[PBEsol] C11b niobium disilicide (I4/mmm): calculated band gap = 0.00 eV [lab value: NbSi2 (P6222): band gap 0 eV (a metal, no gap)]
[r²SCAN+U] ordered W0.5Mo0.5O3 (R-3): formation energy = -1.98 eV per atom
[r²SCAN+U+rVV10] molybdenum oxytrifluoride (Cm): share of the heat-carrying phonons' scattering that is by four-phonon collisions at 300 K by the Boltzmann equation in r2SCAN+U = 20.5 %, free path beyond which half of the heat is carried at 300 K by the Boltzmann equation in r2SCAN+U = 10.5 nm
[Boltzmann equation in r²SCAN+U] WMoO4 (Cmmm), temperature: 300 (remark: without scattering by spins): mean lattice thermal conductivity in r2SCAN+U at 300 K = 40.9 W/(m K), lattice thermal conductivity in its worst direction at 300 K by the Boltzmann equation in r2SCAN+U = 26.75 W/(m K), ratio of the best direction's lattice thermal conductivity to the worst's at 300 K by the Boltzmann equation in r2SCAN+U = 2.46
[isotropic Eliashberg theory in r²SCAN] dimolybdenum boride (Cmcm), spin-orbit: if heavy: superconducting temperature by isotropic Eliashberg theory = 0.4 K [lab value: Mo2B (I4/mcm): superconducting temperature 4.74 K]
[r²SCAN] BaW6Br3Cl11 (R3), (11-20) facet: surface energy = 0.19 J/m²
[r²SCAN, for the best-conducting or the mean polarisation] Ti7N8 (Fm-3m): energy of the lowest plasmon for the best-conducting or the mean polarisation = 1.65 eV
[HSE06] Tb4Ga2O9 (P2_1/c) (remark: 4f levels left out): calculated band gap = 5.20 eV